Computed values

According to DFT (LDA), lead(II,IV) oxide (Pbam) has a volume of 15.8 Å³/atom. In the lab, Pb3O4 (P42/mbc) shows a volume of 18.20 Å³/atom (293 K, diffraction).